DFT results

crystal  symmetry  system  theory  V/N [A^3/atom]  expt.
Br2 Hg1  Cmc2₁  -  r2SCAN+D3(BJ)  32.2  volume = 32.73 Å³/atom (diffraction)
Cd3Hg2ZnTe6  Cm  +3% biaxial strain in the (001) plane  r2SCAN meta-GGA  35.4  -
Ga1 Ni1 O6 Si2  R3  R3 configuration, 100% heteroatomic pairs  r2SCAN meta-GGA  8.6  -
Bi3 Ga4 N1  Pm3̄m  -  PET-OMat-S (machine-learned potential)  24.5  -
ScAl2N3  Amm2  -  DFT (PBEsol)  11.0  -
Ba1 I1 La1 O6  P312  -  r2SCAN meta-GGA  17.8  -
Cl6 Fr2 Te1  Fm3̄m  (110) biaxial strain, ε = +1.6%  r2SCAN meta-GGA  34.6  -
CH₄N₂S  Pmc2₁  at 4 GPa  rVV10  8.9  -
Cu1 S2 Sc5 Se6  R3m  -  CHGNet 0.3.0+D3(BJ) (machine-learned potential)  22.6  -
Al2 As6 Ga1 In3  Cm  -  r2SCAN meta-GGA  25.5  -
Ruddlesden-Popper Sr₂TiO₄  I4/mmm  -  PET-OMat-S+D3(BJ) (machine-learned potential)  13.6  volume = 13.58 Å³/atom (diffraction)
Hg4 Te7 Zn3  R3m  R3m configuration, 14% heteroatomic pairs  Stillinger-Weber (force field)  31.3  -